Computed values

Crystal & Symmetry & experiment & Method & Volume [Å³ per atom] \\
\hline
TlZr$_4$Hf$_4$Si$_8$Sb$_4$Te$_4$ & Cmmm & - & r²SCAN+rVV10 & 22.3 \\
NbSb$_2$ & C2/m & volume = 22.35 Å³/atom (diffraction) & DFT (PBEsol) & 22.2 \\
Au$_{11}$PtTa$_3$Ti$_{17}$C$_{16}$ & Cm & - & DFT (r2SCAN) & 12.8 \\
Sc2Hf3MoN6 & C2/m & - & DFT (r2SCAN) & 11.2 \\
AuCaAs & P6$_3$/mmc & - & DFT (r2SCAN) & 22.4 \\
Mo$_2$WRuIn$_{17}$O$_{36}$ & P1 & - & DFT (r2SCAN) & 12.3 \\
HfCaO$_3$ & R3c & - & DFT (r2SCAN) & 13.0 \\
AlPd$_6$Ta & P6$_3$/mmc & - & DFT (r2SCAN) & 14.8 \\
Ac$_2$BaS$_4$ & I-42d & - & r²SCAN+rVV10 & 27.1 \\
Sc15Ru8OsPt7Si & Cm & - & DFT (PBEsol) & 16.1 \\
ZnY$_2$Se$_4$ & Fd-3m & - & r²SCAN+rVV10 & 26.5 \\
SrLi$_2$SiO$_4$ & Ama2 & - & hybrid DFT (HSE06) & 11.2 \\
Zn$_{20}$Ge$_2$Si$_{18}$AsN$_{39}$ & P1 & - & DFT (r2SCAN) & 10.6 \\
Al$_4$GaIn$_3$As$_8$ & P-4 & - & DFT (r2SCAN) & 24.8 \\
MoAs$_2$S & P-1 & - & DFT (r2SCAN) & 20.6 \\
PbGa8Ti7O28 & P1 & - & hybrid DFT (HSE06) & 12.1 \\
Heusler AlNbCo$_2$ & - & - & DFT (r2SCAN) & 13.1 \\
As$_2$OS$_2$ & P2$_1$/c & - & HSE06+D3 & 23.2 \\
Zr$_2$Sc$_4$YCsN$_8$ & P2$_1$/m & - & DFT (r2SCAN) & 14.3 \\
Mg3Pd2Te7 & P-3m1 & - & r²SCAN+rVV10 & 25.3 \\
PtMo$_5$Ta$_6$ & Immm & - & DFT (r2SCAN) & 16.6 \\
ullmannite-type IrBiS & - & - & r²SCAN+rVV10 & 19.5 \\
Pt$_6$Ir$_2$WNb$_3$ & Pmm2 & - & DFT (r2SCAN) & 15.5 \\
ε-NbN & - & NbN (Fm-3m): volume = 10.50 Å³/atom (diffraction) & DFT (r2SCAN) & 10.9 \\
Ca₂YAgAsBr₅ & R3̄m, rhombohedral & - & r²SCAN+rVV10 & 29.5 \\
Hf$_{10}$C$_9$ & P-1 & - & DFT (r2SCAN) & 13.2 \\
Al$_3$Zr$_{11}$Cs$_2$Sb$_2$ & I4/mmm & - & DFT (r2SCAN) & 26.0 \\
IrRu$_7$B$_{16}$ & Pmm2 & - & DFT (r2SCAN) & 9.0 \\
AlFe$_2$ & P-3m1 & - & DFT (r2SCAN) & 12.3 \\
Sn$_5$Pt$_6$ & C2/c & - & DFT (r2SCAN) & 19.7 \\
MgSe & Pm-3n & - & DFT (r2SCAN) & 32.3 \\
TiAl$_2$Se$_4$ & P-3m1 & - & r²SCAN+rVV10 & 23.6 \\